DFT results

| Compound | Symmetry | System | Theory | Remark | Result | measured |
|---|---|---|---|---|---|---|
| Sn3Si2 | Imm2 | -1% uniaxial strain along [010] | r2SCAN | - | length of lattice vector a 4.304 Å; unit-cell edge length b 4.284 Å; c lattice constant 30.89 Å; ρ 4.808 g/cm³; avg. NN distance r_NN 2.600 Å; min. Si–1NN distance 2.477 Å | - |
| Al₂GaP₂As | I-4m2 | (001)-plane biaxial strain: +1.5% | r2SCAN | - | length of lattice vector a 3.971 Å; c lattice constant 16.37 Å; ρ 3.353 g/cm³; avg. NN distance r_NN 2.398 Å; min. P–1NN distance 2.387 Å; longest P bond length in the first coordination shell 2.394 Å | - |
| HgAg₂GeS₄ | I-42m | - | r2SCAN | - | length of lattice vector a 5.629 Å; c lattice constant 11.69 Å; ρ 5.533 g/cm³; avg. NN distance r_NN 2.357 Å; average bond length from S to its 4 closest atoms 2.476 Å | HgAg2GeS4 (orthorhombic): density 5.629 g/cm³ (X-ray density) |
| Be₄CsP₃ | P4/mmm | - | HSE06 | - | length of lattice vector a 3.667 Å; c lattice constant 10.09 Å; ρ 3.205 g/cm³; avg. NN distance r_NN 2.358 Å; min. Be–1NN distance 2.159 Å; longest Be bond length in the first coordination shell 2.792 Å | - |
| Pt₂Ge₂TeS | P2₁ | - | r2SCAN | - | length of lattice vector a 6.112 Å; unit-cell edge length b 6.127 Å; c lattice constant 6.121 Å; ρ 10.07 g/cm³; avg. NN distance r_NN 2.467 Å; β (conventional cell) 91.49 degrees | - |
| Sn₃S₂Se₄ | Cm | (001)-plane biaxial strain: +1% | r2SCAN+D3(BJ) | - | length of lattice vector a 14.06 Å; unit-cell edge length b 3.809 Å; c lattice constant 8.910 Å; ρ 5.317 g/cm³; avg. NN distance r_NN 2.640 Å; min. S–1NN distance 2.577 Å | - |
| Cu₅Ag₂ | I4/mmm | - | PBEsol | - | length of lattice vector a 2.755 Å; c lattice constant 23.76 Å; ρ 9.823 g/cm³; avg. NN distance r_NN 2.527 Å | - |
| V₂Nb₂CN₃ | Pm | - | r2SCAN | - | length of lattice vector a 5.217 Å; unit-cell edge length b 3.055 Å; c lattice constant 5.280 Å; ρ 7.160 g/cm³; avg. NN distance r_NN 2.082 Å; β (conventional cell) 109.6 degrees | - |
| Pt₃MgO₈ | R-3m | - | r2SCAN+D3(BJ) | - | length of lattice vector a 6.173 Å; c lattice constant 12.74 Å; ρ 8.736 g/cm³; avg. NN distance r_NN 1.994 Å | - |
| cubic FeBaO₃ | Pm-3m | (111)-plane biaxial strain: -1.2% | r2SCAN | - | length of lattice vector a 3.916 Å; ρ 6.672 g/cm³; avg. NN distance r_NN 2.117 Å; min. Fe–1NN distance 1.958 Å; longest Fe bond length in the first coordination shell 1.958 Å; strain along the (111) plane normal 0.598 % | unstrained FeBaO3 (cubic perovskite, Pm-3m): a = 3.97 Å (powder); unstrained FeBaO3 (perovskite type): density 6.303 g/cm³ (X-ray cell volume) |
| AsP₃O₄F₄ | P1 | - | r2SCAN+D3(BJ) | - | length of lattice vector a 5.249 Å; unit-cell edge length b 6.387 Å; c lattice constant 6.622 Å; ρ 2.691 g/cm³; avg. NN distance r_NN 1.631 Å | - |
| ordered In₀.₅Ga₀.₅N | R3m | at 16 GPa | r2SCAN | - | length of lattice vector a 3.260 Å; c lattice constant 16.20 Å; ρ 7.099 g/cm³; avg. NN distance r_NN 1.945 Å; min. In–1NN distance 2.060 Å; longest In bond length in the first coordination shell 2.113 Å | - |
| Ge₅C | P2₁ | uniaxially strained by +3% along [010] | r2SCAN | - | length of lattice vector a 5.578 Å; unit-cell edge length b 6.310 Å; c lattice constant 5.897 Å; ρ 6.004 g/cm³; avg. NN distance r_NN 2.190 Å; min. C–1NN distance 2.037 Å | - |
| Pd2Au | I4/mmm | - | r2SCAN | - | length of lattice vector a 2.815 Å; c lattice constant 11.93 Å; ρ 14.40 g/cm³; avg. NN distance r_NN 2.780 Å | - |
| Ta₂LiNaS₄ | P-3m1 | (0001)-plane biaxial strain: -1.5% | HSE06 | - | length of lattice vector a 3.302 Å; c lattice constant 13.67 Å; ρ 6.688 g/cm³; avg. NN distance r_NN 2.518 Å; min. Na–1NN distance 2.781 Å; longest Na bond length in the first coordination shell 2.781 Å | - |
| ordered GaP₀.₂As₀.₈ | I-4m2 | - | HSE06 | - | length of lattice vector a 3.987 Å; c lattice constant 28.20 Å; ρ 5.034 g/cm³; avg. NN distance r_NN 2.436 Å; min. Ga–1NN distance 2.397 Å; longest Ga bond length in the first coordination shell 2.453 Å | - |
| ordered InP₀.₄As₀.₆ | R3m | - | r2SCAN | - | length of lattice vector a 4.262 Å; c lattice constant 52.21 Å; ρ 5.222 g/cm³; avg. NN distance r_NN 2.592 Å | - |
| Ga4Se3S | P63mc | +1.2% biaxial strain in the (0001) plane | r2SCAN+D3(BJ) | - | length of lattice vector a 3.757 Å; c lattice constant 31.68 Å; ρ 4.699 g/cm³; avg. NN distance r_NN 2.428 Å; min. Ga–1NN distance 2.382 Å; longest Ga bond length in the first coordination shell 2.457 Å | - |
| NiIn2 | I4/mcm | - | r2SCAN | - | length of lattice vector a 6.342 Å; c lattice constant 5.522 Å; ρ 8.622 g/cm³; avg. NN distance r_NN 2.707 Å; average bond length from In to its 15 closest atoms 3.175 Å | - |
| Al₂Ga₂InAs₅ | I-4m2 | uniaxially strained by +1.5% along [110] | HSE06 | - | length of lattice vector a 4.095 Å; c lattice constant 28.77 Å; ρ 4.701 g/cm³; avg. NN distance r_NN 2.488 Å; min. Ga–1NN distance 2.473 Å; longest Ga bond length in the first coordination shell 2.483 Å | - |
| VRuTaO6 | P42nm | - | r2SCAN | doubtful | length of lattice vector a 4.662 Å; c lattice constant 8.885 Å; ρ 7.378 g/cm³; avg. NN distance r_NN 1.943 Å | - |
| BeO | P4₂/mnm | uniaxially strained by -1% along [001] | r2SCAN | - | length of lattice vector a 4.623 Å; c lattice constant 2.659 Å; ρ 2.924 g/cm³; avg. NN distance r_NN 1.608 Å; min. Be–1NN distance 1.608 Å; longest Be bond length in the first coordination shell 1.673 Å | unstrained BeO (rutile, P42/mnm): density 2.69 g/cm³ (high-temperature form, above about 2050 C); unstrained BeO (β, P42/mnm): a = 4.75, c = 2.74 Å |
| Zr₂P₂O | C2/m | (100)-plane biaxial strain: -3% | r2SCAN | - | length of lattice vector a 11.68 Å; unit-cell edge length b 5.078 Å; c lattice constant 6.896 Å; ρ 4.763 g/cm³; avg. NN distance r_NN 2.251 Å; min. O–1NN distance 2.038 Å | - |
| NaCl-type NaBr | - | - | r2SCAN | - | length of lattice vector a 5.919 Å; ρ 3.296 g/cm³; avg. NN distance r_NN 2.959 Å; average bond length from Br to its 6 closest atoms 2.959 Å | a = 5.94 Å (NaCl structure, x-ray diffraction), density 3.205 g/cm³ (rock salt, 295 K, X-ray density) |